At the DFT (LDA) level, trigonal Se [P3221] (remark: doubtful: it includes the strain energy of another functional's geometry) shows a total-energy difference E − E_C2/m of -44.23 meV/atom.
At the DFT-PBE level, CuAlSiSe4 [Aem2] shows a density of states within about 0.4 eV of the Fermi energy of 0.201 states/eV per atom and a ΔE relative to the I-4 configuration of 102.7 meV/atom.
At the PET-OMat-S (machine-learned potential) level, orthorhombic PbSiSn2 [Pmm2] (remark: without LO-TO splitting) shows a maximum zone-center phonon frequency (no LO-TO splitting) of 287 cm^-1.
At the DFT (LDA) level, trigonal C2Cs2Pd [P-3m1] shows a calculated band-gap energy of 1.65 eV.
According to MACE-MPA-0+D3(BJ) (machine-learned potential), InAlO3 [R-3] has a cell volume per atom of 10.6 Å³ per atom.
At the DFT-r2SCAN level, trigonal Cd2MgSe3 [P3m1] (+4.5% uniaxial strain parallel to [1-100]) (remark: doubtful: it includes the strain energy of another functional's geometry) shows an elastic strain energy of 5.417 meV/atom.
At the DFT-r2SCAN level, monoclinic SSeSr [Cc] (remark: without LO-TO splitting) shows a maximum zone-center phonon frequency (no LO-TO splitting) of 348 cm^-1.
At the DFT (LDA) level, cadmoselite (cadmium selenide) shows a cell volume per atom of 27.3 Å³ per atom. Measurements on CdSe (P63mc) find a volume of 28.05 Å³/atom (diffraction).
At the DFT-PBE level, rhombohedral ordered In0.6Al0.4P [R3m] (biaxially strained by +2.4% in the (0001) plane, cell otherwise fixed) shows a conduction-band effective mass of 0.08 m_e.
According to DFT (LDA), rhombohedral Al2GaInO6 [R3] ((0001) biaxial strain, ε = -1.6%) (remark: doubtful) has a hole effective mass (harmonic mean over directions) of 1.929 m_e.
At the DFT-r2SCAN level, monoclinic K2O7Si2V [C2/c] shows a net magnetic moment μ of 0.08 Bohr magnetons per atom.
According to PET-OMAD-S (machine-learned potential), NbVN2 [P-6] has a ΔHf of -1.32 eV/atom.
According to RPBE, tetragonal MoN2Ti [P4/mmm] has a cell volume per atom of 10.1 Å³ per atom.
At the PET-OMAD-S (machine-learned potential) level, PdAuSn8 [C222] (-2% biaxial strain in the (001) plane) shows a cell volume per atom of 23.6 Å³ per atom.
According to AM05, Ba3Mg2Hf3As10 [Amm2] has a density of states within about 0.4 eV of the Fermi energy of 0.332 states/eV per atom.
At the DFT-PBEsol level, tetragonal Ga2Zr3 [P4/mbm] shows a cell volume per atom of 19.4 Å³ per atom. In the lab, Ga2Zr3 (P4/mbm) shows a volume of 19.94 Å³/atom (diffraction).
According to DFT-PBEsol, rhombohedral Li2NbO6Sb [R-3] (+2% uniaxial strain parallel to [11-20]) has a calculated band-gap energy of 2.78 eV.
At the HSE06@PBE level, Ge2O3H2 [R-3] (+0.75% shear strain between [11-20] and [1-100]) shows a calculated band-gap energy of 6.05 eV.
At the DFT-PBEsol level, orthorhombic ordered Zr0.25Ti0.75O2 [Immm] ((001) biaxial strain, ε = -1%) shows a cell volume per atom of 10.8 Å³ per atom.
According to DFT (LDA), TiAl3 [Pmm2] has a cell volume per atom of 15.3 Å³ per atom.
At the PBE+SOC level, cubic perovskite barium titanate shows a cell volume per atom of 13.0 Å³ per atom. When it is measured, the volume is 12.87 Å³/atom (diffraction).
According to EAM (force field), hcp iron has a cell volume per atom of 11.9 Å³ per atom. When Fe (Im-3m) is measured, the volume is 11.78 Å³/atom (298 K, diffraction).
At the DFT (LDA) level, tetragonal AsPd3 [I-4] shows a cell volume per atom of 14.6 Å³ per atom.
According to DFT (LDA), monoclinic ordered Ge1.5Si1.5N4 [Pm] ((010) biaxial strain, ε = +0.8%) has a calculated direct gap Eg,dir of 3.188 eV.